| crystal | space group | method | remark | result | measured |
|---|---|---|---|---|---|
| BaLaGaS4 | No. 11 | r2SCAN+rVV10 | elastically unstable | elastic stiffness constant C46 -5.4 GPa | - |
| Ti3VMo | No. 12 | r²SCAN | - | nearest-neighbour bond length d(Ti–Mo) 2.63 Å; nearest-neighbour bond length d(V–Mo) 2.67 Å; nearest-neighbour bond length d(Ti–V) 2.73 Å | - |
| Cs2Y2USe6 | C2/m | r2SCAN+rVV10 | - | U spin moment magnitude (with SOC) 1.86 μ_B | - |
| Zr2Fe2Al | No. 65 | r²SCAN | metallic, and in good metals electrons carry most of the heat | bulk modulus divided by modulus of rigidity 2.14; speed of sound (longitudinal) 5.55 km/s; transverse acoustic velocity 2.98 km/s; mean sound speed 3.32 km/s; Debye temperature TD 384 K; minimum lattice thermal conductivity κ_min 0.96 W/m·K | - |
| ErAgP2Se6 | No. 163 | HSE06 | 4f levels left out | calculated bandgap 2.47 eV | - |
| Y5O4(SeO3)2Cl3 | No. 12 | r²SCAN | - | nearest-neighbour bond length d(Se–O) 1.66 Å; nearest-neighbour bond length d(Y–O) 2.18 Å; nearest-neighbour bond length d(Y–Cl) 2.82 Å | - |
| Pd5Cu5B2 | No. 216 | r²SCAN | - | Pd 4d electron count per atom (filled states) 9.2; DOS-weighted average of E − EF over occupied Pd 4d states -3.57 eV; Cu 3d electron count per atom (filled states) 9.8; DOS-weighted average of E − EF over occupied Cu 3d states -2.51 eV; B 2p electron count per atom (filled states) 2.4; DOS-weighted average of E − EF over occupied B 2p states -4.85 eV | - |
| HfTa2Nb3 | No. 123 | r²SCAN | - | electric field gradient Vzz at Hf -5.65 ×10²¹ V/m²; EFG asymmetry parameter η at the Hf site 0.00; unsigned quadrupole coupling constant (QCC) of Hf 460 MHz; max. NQR freq. (Hf) 98.7 MHz; electric field gradient Vzz at Ta 3.72 ×10²¹ V/m²; EFG asymmetry parameter η at the Ta site 0.00 | - |
| C7H7ClO4 | No. 2 | r2SCAN+rVV10 | - | mean atomic volume 9.8 Å³/atom | volume 10.36 Å³/atom (120 K, diffraction) |
| Y3Rh4P4 | No. 71 | r²SCAN | - | Im ε_inter at ħω = 3 eV 14; Im ε_inter at ħω = 5 eV 8.8 | - |
| Cs2Mo3O(PO4)(P2O7)2 | P21/m | HSE06 | - | maximum magnitude of the atomic-sphere moment μ(Mo) 1.69 μ_B; maximum magnitude of the atomic-sphere moment μ(O) 0.24 μ_B | - |
| Zr3Ni2PtAl3 | P-62m | r²SCAN | - | Im ε_inter at ħω = 0.5 eV 59; Im ε_inter at ħω = 0.75 eV 44; Im ε_inter at ħω = 1 eV 28; Im ε_inter at ħω = 1.25 eV 29; Im ε_inter at ħω = 1.5 eV 29; Im ε_inter at ħω = 2 eV 22 | - |
| ordered Ba0.5Sr2.5Zn2 | No. 123 | r²SCAN | - | ρλ product along the least favorable axis 48.4 ×10⁻¹⁶ Ω m²; degree of transport spin polarisation 6 % | - |
| Cs2Al2Si3O10 | Fdd2 | r²SCAN | - | elastic stiffness constant C11 46.1 GPa; elastic stiffness constant C12 23.5 GPa; elastic stiffness constant C13 10.9 GPa; elastic stiffness constant C22 51.3 GPa; elastic stiffness constant C23 12.0 GPa; elastic stiffness constant C33 96.0 GPa | - |
| Ba8MgAu2 | No. 12 | r²SCAN | elastically unstable | elastic stiffness constant C11 21.4 GPa; elastic stiffness constant C12 11.0 GPa; elastic stiffness constant C13 11.0 GPa; elastic stiffness constant C22 27.0 GPa; elastic stiffness constant C23 10.6 GPa; elastic stiffness constant C33 21.7 GPa | - |
| PaON | No. 62 | r²SCAN | - | calculated min. direct gap 2.38 eV; calculated Eg^SOC 2.12 eV | - |